DFT results

compound	symmetry	case	functional	remark	result	measured
CuO3Sr2	Immm	(001) slab, film 12.5 angstroms in thickness	optB86b-vdW	-	calculated band-gap energy 0.00 eV	bulk CuO3Sr2 (Immm): optical gap 1.5 eV (roughly, the absorption edge, at an unstated temperature)
Si2GeO6	C2	-	MACE-MPA-0 (machine-learned potential)	-	mean atomic volume 13.6 Å3/atom	-
AlInN4ScY	Cm	(010) slab, film 7.0 angstroms in thickness	PBE	-	surface energy γ 1.09 J m⁻²	-
MoSe4Ta	Cm	sheet, 1L nanosheet	optB88-vdW	doubtful: it includes the strain energy of another functional's geometry	formation energy from the elements -0.64 eV per atom	-
cubic ClCsO4	-	(001) slab, film 12.1 angstroms in thickness	PBEsol	-	electron affinity 1.53 eV	-
GeO4Sn3	I4mm	sheet, 2-layer-thick film	HSE06@PBE	-	electron affinity 3.14 eV	-
Cd2P3Cl	C2/c	(001) surface, 3.8 Å film	PBE	-	ionization potential (IP) 5.02 eV	-
B2 RuTi	-	neutral V_{Ru}, 32-atom supercell, Ti-rich conditions	optB86b-vdW	doubtful: it includes the strain energy of another functional's geometry	defect formation enthalpy ΔHf 1.35 eV	-
zinc-blende GaAs	F-43m	-	HSE06@PBE	-	calculated band-gap energy 0.86 eV	band gap 1.43 eV (sphalerite, at Γ)
rock-salt SnTe	Fm-3m	(001) surface, 18.9 Å film	PBEsol	-	mean nearest-neighbour distance 3.000 Å; slab thickness between the outermost nuclei 15.73 Å; shortest interatomic contact 2.953 Å	-
D023 HfAl3	I4/mmm	-	AM05	doubtful	DOS near EF (about ±0.4 eV) 0.260 states/eV per atom	-
MnAlO2Cl2	Pmm2	-	rVV10	-	DOS near EF (about ±0.4 eV) 0.237 states/eV per atom; DOS spin polarization near EF 94.60 %; maximum zone-centre vibrational frequency of the computational cell 693.8 cm-1; max. atomic spin moment ms 3.196 μB	-
InP	-	(110) slab, film 12.6 angstroms in thickness	HSE06@PBE	-	calculated band-gap energy 1.60 eV	bulk InP (F-43m): band gap 1.34 eV (298 K)
Ge2NiTi	Pmn21	(100) slab, film 3.9 angstroms in thickness	r²SCAN	-	surface energy γ 1.10 J m⁻²	-
CoPtSi4	P4/mmm	(101) slab, film 12.8 angstroms in thickness	PBE	-	surface energy γ 1.09 J m⁻²	-
omega-phase Zr	-	neutral V_{Zr} (14-fold site), 36-atom simulation cell, with respect to the elemental phases	rev-vdW-DF2	doubtful: it includes the strain energy of another functional's geometry	defect formation enthalpy ΔHf 3.16 eV	-
MgO8SiSnZn3	R3m	-	PBEsol	-	average ε∞ 4.332; orientationally averaged refractive index in the long-wavelength limit 2.081; birefringence (ne − no) 0.023	-
CaSiSr	Pnma	-	PBE	-	mean atomic volume 30.4 Å3/atom	volume 30.63 Å³/atom (diffraction)
C11b AlCr2	I4/mmm	(100) slab, film 5.8 angstroms in thickness	PBEsol	doubtful	DOS near EF (about ±0.2 eV) 1.026 states/eV per atom	-
Ga4AsPSb2	Pm	-	MACE-MPA-0+D3(BJ) (machine-learned potential)	-	speed of sound (longitudinal, polycrystalline) 4.629 km/s; transverse sound velocity vt of the polycrystalline aggregate 2.551 km/s; Debye temperature (elastic) 289.8 K	-
AlAsGa2Sb2	Imm2	(010) slab, film 8.6 angstroms in thickness	PBE	-	electron affinity 3.92 eV	-
bcc Fe	Im-3m	(001) slab, film 5.7 angstroms in thickness	PBE	-	total magnetic moment per atom 2.73 μ_B/atom	-
CoFe2O3	-	(001) film, thickness ≈ 13 Å, Ni substituted for the outermost Fe	PBEsol	-	total magnetic moment per atom 1.44 μ_B/atom	-
ilmenite MgO3Sn	-	-	mBJ	-	calculated band-gap energy 4.17 eV	MgO3Sn (phase not stated): optical gap 3.38 eV (film, direct allowed, spray-deposited from 1:1 Mg:Sn solution, annealed at 500 C, Tauc plot)
Au3BiIn2	C2/m	(010) slab, film 5.4 angstroms in thickness	PBE	-	mean nearest-neighbour distance 2.923 Å; slab thickness between the outermost nuclei 3.032 Å; shortest interatomic contact 2.895 Å	-
Co2Fe2Mn2PdPt	R3m	-	MACE-MPA-0 (machine-learned potential)	-	formation energy from the elements 0.04 eV per atom	-
InGaSbAs	R3m	(11-20) surface, 10.8 Å film	LDA	doubtful: it includes the strain energy of another functional's geometry	surface energy γ 0.64 J m⁻²	-
CGe2Si2Sn	Cm	(010) slab, film 5.5 angstroms in thickness	LDA	doubtful: it includes the strain energy of another functional's geometry	surface energy γ 1.09 J m⁻²	-
Al	-	(001) slab, film 10.1 angstroms in thickness	LDA	-	DOS near EF (about ±0.2 eV) 0.485 states/eV per atom	-
Nb2O8TiZr	Pm	-	PBEsol	-	total magnetic moment per atom 0.10 μ_B/atom	-
GaRu3	P63/mmc	(0001) slab, film 10.8 angstroms in thickness	LDA (VWN)	doubtful: it includes the strain energy of another functional's geometry	surface energy γ 2.10 J m⁻²	-
body-centered cubic Ta	-	(110) slab, film 7.0 angstroms in thickness	RPBE	-	DOS near EF (about ±0.2 eV) 1.296 states/eV per atom	-